Calculated properties

PtNi3CuAl3 [P4mm, #99], Pd_Pt, substituted fraction x = 1/4 | r²SCAN | average DOS within approximately ±0.4 eV of the Fermi level 0.410 states/eV per atom
La2AuAl7 [C222], Tl substituting for Al (site 5 of 5), 1 in 21 | HSE | average DOS within approximately ±0.4 eV of the Fermi level 0.281 states/eV per atom
Pd5Sn, (110)-oriented slab, around 9 Å thick, {111} surface in the parent cubic setting, substitutional Ni on the outermost Pd sites | GGA-PBEsol | electron work function 4.86 eV
La6In2N (111) surface [Fm-3m, #225], 11.6-Å-thick slab | GGA-PBEsol | calculated band gap 0.00 eV
TaSe2 [R-3m, #166] | optB88-vdW | cell volume per atom 23.2 A^3/atom; vs expt.: TaSe2 (P63/mmc): volume 21.58 Å³/atom (diffraction)
La4Se3S5 [P1, #1] | GGA-PBEsol | cell volume per atom 23.2 A^3/atom
Fe3PtNi8 [P2/m, #10], V_Ni^0 (site 1 of 5), 24-atom simulation cell, with respect to the elemental phases | r²SCAN | defect formation enthalpy ΔHf 1.78 eV
BaMg2S3 (010) surface [Immm, #71], 7.7-Å-thick slab | r²SCAN | ionization energy 4.66 eV